Simulation summary

Within r2SCAN+U, ZnFeInO4 in P4122 is found to have a density of 6.08 g/cm³ and an energy above competing phases of 29 meV/atom.

Within DFT-r2SCAN, Fe3Al2B2 in Cmmm (remark: not an altermagnet) is found to have a spin polarisation of a current along its best direction of 0.00 %, a largest altermagnetic splitting of 0.00 eV and a mean altermagnetic splitting of 0.000 eV.

Within HSEsol, the francium copper aluminum fluoride Fr2CuAlF6 in C2/m is found to have a calculated least direct gap of 3.86 eV, a density of 5.64 g/cm³ and an energy above competing phases of 73 meV/atom.

Cu6ZnSn intermetallic in P-1 was studied in DFT-r2SCAN, where its density equals 8.13 g/cm³, its energy above competing phases equals 21 meV/atom, its cohesive energy equals 3.53 eV/atom and its states at Fermi level equals 0.27 per eV per atom.

In2SiO5 in Immm was studied in DFT-r2SCAN, where its calculated least direct gap equals 1.93 eV.

Within DFT-r2SCAN, Cu3SiO3 in P1 is found to have an energy of formation of -1.43 eV/atom.

the nickel nitride Ni5N in I4/m was studied in DFT-r2SCAN, where its energy of formation equals 0.07 eV/atom.

Within DFT-r2SCAN, the copper zinc beryllium oxide Cu20Zn3Be7O40 in I-4m2 (remark: the magnetic order is undecided) is found to have a largest atomic moment of 1.03 μB, a magnetisation of 0.73 T and a lead of parallel spins over the best other order of 0.0 meV per magnetic atom.

PdP in Pbca was studied in the learned potential PET-MAD, at its own relaxed structure and not DFT's, where its volume in a learned potential, at its own relaxed structure equals 15.70 Å³ per atom, its formation energy in a learned potential, at its own relaxed structures equals -0.380 eV per atom and its energy above rivals in a learned potential, at its own relaxed structures equals 126 meV per atom.

Within r2SCAN+U, CuMnSbO4 in P2/m is found to have a largest atomic moment of 4.23 μB, a magnetisation of 0.00 T and a lead of parallel spins over the best other order of -15.3 meV per magnetic atom.

Within r2SCAN+U+rVV10, SnMo2O6 in P42/mnm is found to have a largest atomic moment of 1.16 μB, a magnetisation of 0.44 T and a lead of parallel spins over the best other order of 2 meV per magnetic atom.

Within PBEsol+DMFT at 600 K with a fixed double counting, Sc2TiCoPd8 intermetallic in P4/mmm (double counting: fixed, bands: pbesol, kelvin: 600) is found to have a magnetic ions' share of the states at the poorer edge of the gap by DMFT, taken as 0 if there is no gap or a wide band sets it of 0.00 %.

the copper magnesium aluminum telluride CuMgAlTe3 in P2221 was studied in r2SCAN+rVV10, where its energy of formation equals -0.60 eV/atom.

Within DFT-r2SCAN, SrGeO2 in Pnma is found to have an energy of formation of -2.28 eV/atom.

the molybdenum silicide Mo7Si3 in P2/m was studied in DFT-r2SCAN, where its density equals 8.56 g/cm³, its energy above competing phases equals 181 meV/atom, its cohesive energy equals 5.52 eV/atom and its states at Fermi level equals 0.54 per eV per atom.

VMo3Se8 in P-6m2 was studied in r2SCAN+rVV10, where its density equals 6.50 g/cm³, its energy above competing phases equals 3 meV/atom, its cohesive energy equals 4.49 eV/atom and its states at Fermi level equals 0.05 per eV per atom.

Within DFT-HSE06, the barium nickel palladium oxide Ba2NiPdO4 in P21/m is found to have a calculated least direct gap of 3.47 eV.

Within r2SCAN+rVV10, BeGaSiP3 in P222 is found to have a density of 3.13 g/cm³, an energy above competing phases of 17 meV/atom and a cohesive energy of 4.19 eV/atom.

the cobalt molybdenum selenide CoMo6Se8 in R-3 was studied in DFT-r2SCAN, where its calculated band gap equals 0.00 eV.

Within r2SCAN+rVV10, the manganese titanium selenide MnTi2Se6 in P-31m is found to have a bulk modulus of 34 GPa.

Within DFT-r2SCAN, the zirconium titanium boride Zr3TiB8 in Fmmm is found to have an energy of formation of -1.04 eV/atom.

Within r2SCAN+rVV10, the lithium cobalt tantalum sulfide LiCoTaS3 in P3m1 is found to have a density of 5.89 g/cm³, an energy above competing phases of 52 meV/atom and a cohesive energy of 5.12 eV/atom.

the titanium vanadium nitride Ti3V2N5 in P63/mmc was studied in DFT-PBEsol, where its density equals 5.84 g/cm³, its energy above competing phases equals 70 meV/atom and its states at Fermi level equals 0.48 per eV per atom.

cubic Y2O3 was studied in DFT-r2SCAN, where its bulk modulus equals 149 GPa. Measurements on Y2O3 (Ia-3) find a bulk modulus of 148.9 GPa (polycrystal, 99.7% dense, ultrasonic).

Within DFT-r2SCAN, GdB2 in P6/mmm is found to have a largest atomic moment of 7.09 μB, a magnetisation of 2.31 T, a size of the spin polarisation at Fermi level of 37 % and a lead of parallel spins over the best other order of 17 meV per magnetic atom.

Within r2SCAN+U+rVV10, the cobalt tin tungsten oxide CoSnWO6 in P-31c is found to have an energy of formation of -1.80 eV/atom.

Within DFT-HSE06, the calcium aluminum carbide CaAl2C2 in P-3m1 is found to have a calculated band gap of 1.59 eV.

Within r2SCAN+U, the yttrium nickel iron oxide Y2NiFeO6 in P21/c is found to have a shear modulus of 74 GPa and a Young's modulus of 196 GPa.

Within DFT-r2SCAN, the chromium silicide Cr2Si in C2/m is found to have a calculated band gap of 0.00 eV.

the copper zirconium ruthenium oxide Cu2ZrRuO6 in Ibca was studied in r2SCAN+U, where its density equals 6.07 g/cm³ and its energy above competing phases equals 111 meV/atom.

Within r2SCAN+DMFT at 600 K with a fixed double counting, paramagnetic, ZrNb3Mn6Fe2 intermetallic in P3m1 (double counting: fixed, bands: r2scan, kelvin: 600) is found to have a paramagnet's gap by DMFT of 0.0 eV, a paramagnet's largest lasting local moment along one axis by DMFT of 0.68 μB and a largest instantaneous local moment along one axis by DMFT of 2.16 μB.

the iron osmium oxide FeOsO4 in Pnc2 was studied in r2SCAN+U, where its energy of formation equals -1.42 eV/atom.